Computed values

Task: estimate the HSE06+D3 result for Zn2Al2Se5 (P-3m1).
Answer: density 4.769 g/cm3, mean nearest-neighbor separation 2.435 angstrom, unit-cell parameter a 3.822 angstrom, c-axis lattice parameter 15.95 angstrom and average distance from the Zn site to its 6 nearest neighbors 2.633 angstrom

Task: estimate the DFT-HSE06 result for Li₂Pd₃O₄ (Immm).
Answer: density 6.585 g/cm3, mean nearest-neighbor separation 2.039 angstrom, unit-cell parameter a 2.941 angstrom, unit cell dimension b 5.366 angstrom, c-axis lattice parameter 12.69 angstrom and mean Li–neighbor distance (4 nearest neighbors) 2.109 angstrom

As measured, Sb2Te3 (R-3m) has a density of 6.29 g/cm³ (solid at its melting point).
Task: estimate the r²SCAN+D3(BJ) result for Sb2Te3 (Pnma).
Answer: density 6.188 g/cm3, mean nearest-neighbor separation 2.868 angstrom, unit-cell parameter a 13.03 angstrom, unit cell dimension b 4.240 angstrom, c-axis lattice parameter 12.17 angstrom and mean nearest-neighbour (NN) separation for tellurium 2.876 angstrom

Task: estimate the DFT-r2SCAN result for ZrNi₅ (Cmmm).
Answer: density 8.847 g/cm3, mean nearest-neighbor separation 2.492 angstrom, unit-cell parameter a 3.666 angstrom, unit cell dimension b 10.71 angstrom, c-axis lattice parameter 3.677 angstrom and average distance from the Zr site to its 12 nearest neighbors 2.610 angstrom

Q: What does DFT-HSE06 give for Cs₂CaMnBr₆ (P3̄m1)?
A: The density is 3.744 g/cm3, the mean nearest-neighbor separation is 2.964 angstrom, the unit-cell parameter a is 7.866 angstrom, the c-axis lattice parameter is 6.953 angstrom and the average distance from the Ca site to its 6 nearest neighbors is 2.873 angstrom.

Q: What does DFT-r2SCAN give for LaSO₃Cl (P2₁/m)?
A: The density is 3.102 g/cm3, the mean nearest-neighbor separation is 1.887 angstrom, the unit-cell parameter a is 5.653 angstrom, the unit cell dimension b is 7.241 angstrom, the c-axis lattice parameter is 6.671 angstrom and the lattice angle β of the conventional cell is 93.90 °.

Q: What does DFT-r2SCAN give for ordered AlP₀.₅Sb₀.₅ (R3m)?
A: The density is 3.465 g/cm3, the mean nearest-neighbor separation is 2.468 angstrom, the unit-cell parameter a is 4.115 angstrom, the c-axis lattice parameter is 40.52 angstrom and the average distance from the Al site to its 4 nearest neighbors is 2.528 angstrom.

Q: What does DFT-r2SCAN give for RuW2AlN4 (P3m1)?
A: The density is 10.08 g/cm3, the mean nearest-neighbor separation is 1.927 angstrom, the unit-cell parameter a is 2.984 angstrom, the c-axis lattice parameter is 11.79 angstrom and the average distance from the Ru site to its 4 nearest neighbors is 1.933 angstrom.

In experiments on K3P (P63/mmc), a = 5.691, c = 10.05 Å (powder, X-ray diffraction).
Task: estimate the DFT-PBEsol result for K₃P (potassium phosphide) (P6₃/mmc).
Answer: density 1.796 g/cm3, mean nearest-neighbor separation 3.269 angstrom, unit-cell parameter a 5.635 angstrom, c-axis lattice parameter 9.968 angstrom and mean first-shell distance at the K site 3.578 angstrom

Task: estimate the DFT-r2SCAN result for TiNbGe₄ (F222).
Answer: density 7.457 g/cm3, mean nearest-neighbor separation 2.628 angstrom, unit-cell parameter a 5.017 angstrom, unit cell dimension b 8.681 angstrom, c-axis lattice parameter 8.820 angstrom and average distance from the Nb site to its 10 nearest neighbors 2.800 angstrom

Q: What does DFT-r2SCAN give for In₄BAs₅ (I4̄)?
A: The density is 5.673 g/cm3, the mean nearest-neighbor separation is 2.368 angstrom, the unit-cell parameter a is 9.184 angstrom, the c-axis lattice parameter is 5.863 angstrom and the average distance from the B site to its 4 nearest neighbors is 2.122 angstrom.

Task: estimate the DFT-r2SCAN result for YLu₂Cd₃ (P3̄m1).
Answer: density 8.630 g/cm3, mean nearest-neighbor separation 3.153 angstrom, unit-cell parameter a 5.202 angstrom, c-axis lattice parameter 6.372 angstrom, mean Y–neighbor distance (8 nearest neighbors) 3.185 angstrom and mean Lu–neighbor distance (8 nearest neighbors) 3.187 angstrom